Simulation summary

cubic perovskite BaZrO3, at 1.5 gigapascals by r²SCAN -> calculated electronic band gap 3.78 eV; vs experiment: BaZrO3 (Pm-3m) at ambient pressure: band gap = 5.1 eV (powder, UV-vis diffuse reflectance)
3R-WS2 by PBE0@PBE -> calculated electronic band gap 2.14 eV; vs experiment: optical gap = 2.07 eV (3R)
WMoN2 [P-3m1], +1.2% biaxial strain in the (0001) plane by PBE -> calculated electronic band gap 0.00 eV
HfN [P6_3/mmc, hexagonal], (0001)-plane biaxial strain: +1%, cell clamped out of plane by r²SCAN -> calculated electronic band gap 0.00 eV; vs experiment: unstrained HfN (Fm-3m): band gap = 0 eV (a metal, no gap)
Mg2CdZnO4 [P3m1], at 1.5 GPa by GW (G0W0 from PBEsol) -> calculated electronic band gap 2.18 eV
Sr2HfSnO6 [I4/m, tetragonal] by r²SCAN -> calculated electronic band gap 4.60 eV
Mn3CoSi4 [R3, rhombohedral], -3% axial strain along [0001] at fixed cross-section by PBE -> calculated electronic band gap 0.00 eV
ordered In0.5Al0.5P0.5As0.5 [Pmm2, orthorhombic] by PBE -> calculated electronic band gap 0.88 eV
GaB3N2P2 [Imm2, orthorhombic], -0.8% equibiaxial strain in (010) by r²SCAN+D3(BJ) -> calculated electronic band gap 1.35 eV
ordered Mg0.5Zn0.5O [R-3m, rhombohedral], +4.5% axial strain along [0001] at fixed cross-section by PBE0@PBE -> calculated electronic band gap 4.41 eV; vs experiment: Mg0.5Zn0.5O (alloy, P63mc): band gap = 4.5 eV (film)
InI [Cmcm, orthorhombic] by HSE06@PBE -> calculated electronic band gap 1.66 eV
Cd2InSbO2 [I4/mmm, tetragonal] by PBE -> calculated electronic band gap 0.00 eV
Sn8S2Se3Te3 [Pmm2], +2% biaxial strain in the (010) plane, other dimensions held by HSE06 -> calculated electronic band gap 0.23 eV
Ca2ScNbO6 [P4/mmm, tetragonal], same cell size and shape as Sr2ScNbO6 by HSE06 -> calculated electronic band gap 2.61 eV
RbAlBr4 [P2_1/c, monoclinic] by HSE06@PBE -> calculated electronic band gap 3.85 eV
ordered In0.5Ga0.25Al0.25O [P-3m1, trigonal] by LDA -> calculated electronic band gap 0.00 eV
Tl2SbBi [P4/mmm, tetragonal] by r²SCAN -> calculated electronic band gap 0.00 eV
MgPbF4 [Pmn2_1, orthorhombic] by rev-vdW-DF2 -> calculated electronic band gap 4.52 eV
Au2HgSnSe4 [I-42m, tetragonal] by vdW-DF-C09 -> calculated electronic band gap 0.00 eV
rhombohedral double perovskite Ba2BiTaO6, +0.8% equibiaxial strain in (0001) by B3LYP+D3(BJ)-ATM -> calculated electronic band gap 4.02 eV; vs experiment: Ba2BiTaO6 (R-3): band gap = 3.2 eV (film, 40 nm, optical absorption)
monoclinic ZrO2, under +2.4% shear between [010] and [001] by PBEsol -> calculated electronic band gap 3.47 eV; vs experiment: unstrained ZrO2 (P21/c): band gap = 5.5 eV
HgZn7SeTe7 [Pm], +2% uniaxial strain along [001], other dimensions held by rSCAN -> calculated electronic band gap 0.87 eV
PbSnSSe [Amm2, orthorhombic], +1.6% axial strain in the [100] direction by HSE06@PBE (remark: doubtful: the step to a band edge, which was taken from another method's bands, may not hold here) -> calculated electronic band gap 1.19 eV
MoSeTe, 2D form by HSE06 -> calculated electronic band gap 1.94 eV
SbNbP2Cl2 [P-6m2, hexagonal], at 0.5 gigapascals by PBE+D3(BJ) -> calculated electronic band gap 0.00 eV
ScBiMn2O6 [R3, rhombohedral], +3.6% axial strain in the [0001] direction by PBEsol (remark: doubtful: the gap is so narrow that the bands may be crossed or inverted) -> calculated electronic band gap 0.11 eV
In2GaPAs2 [Imm2, orthorhombic] by PBE -> calculated electronic band gap 0.00 eV
WMoS4 [P-6m2], +2.4% uniaxial strain along [11-20] by GW (G0W0 from PBE) -> calculated electronic band gap 1.12 eV; vs experiment: unstrained WMoS4 (alloy, P63/mmc): band gap = 1.4 eV (photoluminescence at ambient conditions)
WMoS3Se [Cm] by GW (G0W0 from PBE) -> calculated electronic band gap 1.37 eV
NbIr6Ge6 [P6/mmm] by LDA -> calculated electronic band gap 0.00 eV
SiC3 [P-4m2, tetragonal] by PBE -> calculated electronic band gap 1.34 eV
B1 TaC, +3% axial strain in the [001] direction by LDA -> calculated electronic band gap 0.00 eV